## MnMg₂LiO₄ [I4̄m2, no. 119]
DFT (r2SCAN) results
average manganese spin moment with its induced spin polarisation included: 3.99 μB

## NiCo₃Si₈ [Pm3̄m, no. 221]
DFT (r2SCAN) results
400–700 nm absorption cross section per volume of a sphere in water in the small-particle limit: 11 μm²/μm³
700–1350 nm absorption cross section per volume of a sphere in water in the small-particle limit: 15 μm²/μm³

## ZnMn2GaO6 [P1]
r2SCAN+U results
valence band effective density of states Nv at 300 K: 2.2e+19 per cm³
energy separation to the next valence band of the same spin: 1.19 eV
magnitude of the VBM offset between spin channels: 1.19 eV

## CaTl₃Li₃I₈ [R3̄m, no. 166]
r2SCAN+rVV10 results
mean atoms-in-molecules (AIM) charge on Li: 0.91 e
mean atoms-in-molecules (AIM) charge on Tl: 0.59 e
mean atoms-in-molecules (AIM) charge on Ca: 1.52 e
mean atoms-in-molecules (AIM) charge on I: -0.75 e

## ZrSnS3 [Pnma]
GW (G0W0@r2SCAN) results
computed Eg (direct): 1.80 eV
Z(VBM): 0.76
QP weight at the CBM: 0.76
computed band gap with SOC: 1.80 eV
computed minimum direct band gap with spin-orbit coupling: 1.80 eV
lab value: band gap = 1.21 eV (powder, optical measurement), band gap = 1.16 eV (powder, optical measurement)

## SnZnF₄ [C2/c, no. 15]
DFT (r2SCAN) results
VB1–VB2 splitting: 0.84 eV

## Ir₃VCa₂ [P6₃/mmc, no. 194]
DFT (r2SCAN) results
V–Ir nearest-neighbor distance: 2.56 angstrom
NN Ca–Ca separation: 2.87 angstrom

## GaBaSi [P6₃/mmc, no. 194]
DFT (r2SCAN) results
shear elastic modulus: 43.5 GPa
elastic modulus: 103 GPa
negative ratio of transverse to axial strain: 0.18
density: 4.87 g/cc
B: 53.5 GPa
universal anisotropy index A^U: 0.09

## NiMoHf₂ [P4/mmm, no. 123]
DFT (r2SCAN) results
unscreened Drude plasma frequency ħω_p: 4.91 eV
minimum Drude plasma frequency over polarization directions: 4.41 eV
lowest bulk plasmon energy: 12.45 eV
LSPR quality factor −ε′/ε″ (λ = 633 nm): 0.05
solar absorptivity of the opaque material: 40 %
visible light transmission (VLT) through a 10 nm film: 25 %

## ordered LaBr₂.₅Cl₀.₅ [Pm, no. 6]
r2SCAN+rVV10 results
mean atoms-in-molecules (AIM) charge on La: 2.04 e
mean atoms-in-molecules (AIM) charge on Br: -0.67 e
mean atoms-in-molecules (AIM) charge on Cl: -0.73 e

## NaLuPo2 [R-3m]
r2SCAN+rVV10 results
electron occupation of the 5d subshell per lutetium atom: 1.8
Lu 5d-band center vs. VBM (occupied states): -2.86 eV
electron occupation of the 4f subshell per lutetium atom: 14
Lu 4f-band center vs. VBM (occupied states): -5.48 eV
electron occupation of the 6p subshell per polonium atom: 4.8
Po 6p-band center vs. VBM (occupied states): -2.13 eV

## PuRb₃F₇ [Cm, no. 8]
DFT (r2SCAN) results
electron DOS effective mass: 33 mₑ
effective density of states in the conduction band at 300 K: 4.8e+21 per cm³
separation between the lowest conduction band and the next one of the same spin: 0.01 eV
separation between the spin-up and spin-down conduction band minima: 1.00 eV
hole density-of-states effective mass: 29 mₑ
valence band effective density of states Nv at 300 K: 4e+21 per cm³

## SnIn₁₂Mg₃ [P4/mmm, no. 123]
DFT (r2SCAN) results
remark: metallic, and in good metals electrons carry most of the heat
bulk modulus divided by modulus of rigidity: 6.88
longitudinal wave speed cL: 2.86 km/s
speed of sound (transverse waves): 1.00 km/s
Debye sound velocity vD: 1.13 km/s
Debye temperature θD: 116 K
glass limit of κ_lat: 0.32 W m-1 K-1

## Au₄Ag₂Sr₃ [C2/m, no. 12]
DFT (r2SCAN) results
remark: metallic, and in good metals electrons carry most of the heat
bulk modulus divided by modulus of rigidity: 2.77
longitudinal wave speed cL: 2.87 km/s
speed of sound (transverse waves): 1.42 km/s
Debye sound velocity vD: 1.59 km/s
Debye temperature θD: 161 K
glass limit of κ_lat: 0.37 W m-1 K-1

## Cu3CrSe4 [P-43m]
DFT (r2SCAN) results
remark: metallic, and in good metals electrons carry most of the heat
bulk modulus divided by modulus of rigidity: 2.02
longitudinal wave speed cL: 3.41 km/s
speed of sound (transverse waves): 1.86 km/s
Debye sound velocity vD: 2.08 km/s
Debye temperature θD: 221 K
glass limit of κ_lat: 0.51 W m-1 K-1

## AuBiSr₂O₆ [C2/m, no. 12]
DFT (r2SCAN) results
electron DOS effective mass: 2.5 mₑ
effective density of states in the conduction band at 300 K: 9.9e+19 per cm³
energy difference between the first and second conduction bands: 1.03 eV
mh: 3.4 mₑ
hole density-of-states effective mass: 6.5 mₑ
valence band effective density of states Nv at 300 K: 4.1e+20 per cm³

## Ga₂Ag₂Ba [I4/mmm, no. 139]
DFT (r2SCAN) results
real dielectric function ε1(633 nm): -8.7
Im(ε) at 633 nm: 15

## IrRhY₂ [P4/mmm, no. 123]
DFT (r2SCAN) results
shear elastic modulus: 35.4 GPa
elastic modulus: 97.2 GPa
negative ratio of transverse to axial strain: 0.37
density: 9.86 g/cc
B: 128 GPa
universal anisotropy index A^U: 0.71

## ZrCo6Zn5 [Cmmm]
DFT (r2SCAN) results
electric field gradient Vzz at Zr: -2.46 ×10²¹ V/m²
quadrupole asymmetry parameter for zirconium: 0.22
Zr quadrupolar coupling magnitude: 10.5 MHz
highest zero-field quadrupole resonance frequency of the Zr nuclei: 3.11 MHz

## In₂Zn₂MgSr [P3̄m1, no. 164]
DFT (r2SCAN) results
highest zero-field quadrupole resonance frequency of the In nuclei: 40.9 MHz

## C₂₂H₁₈N₄O₂S₂ [P1̄, no. 2]
r2SCAN+rVV10 results
electric field gradient Vzz at O: -15.3 ×10²¹ V/m²
quadrupole asymmetry parameter for oxygen: 0.12
O quadrupolar coupling magnitude: 9.44 MHz
highest zero-field quadrupole resonance frequency of the O nuclei: 2.82 MHz
electric field gradient Vzz at S: 20.4 ×10²¹ V/m²
quadrupole asymmetry parameter for sulfur: 0.84

## CuPtLa₂Ge₂ [P6̄m2, no. 187]
DFT (r2SCAN) results
electric field gradient Vzz at La: -4.99 ×10²¹ V/m²
quadrupole asymmetry parameter for lanthanum: 0.00
La quadrupolar coupling magnitude: 24.8 MHz
highest zero-field quadrupole resonance frequency of the La nuclei: 5.32 MHz
electric field gradient Vzz at Cu: 6.29 ×10²¹ V/m²
quadrupole asymmetry parameter for copper: 0.00

## V₂ZnCl₆ [C2/m, no. 12]
r2SCAN+U+rVV10 results
intralayer electron effective mass: 0.62 mₑ
electron DOS effective mass: 0.63 mₑ
effective density of states in the conduction band at 300 K: 1.3e+19 per cm³
separation between the lowest conduction band and the next one of the same spin: 0.16 eV
mh: 13 mₑ
in-plane hole effective mass: 11 mₑ

## La2Cu(SeO3)4 [P21/c]
r2SCAN+U results
energy above the ground-state hull: 0.0 meV/atom
density: 4.70 g/cc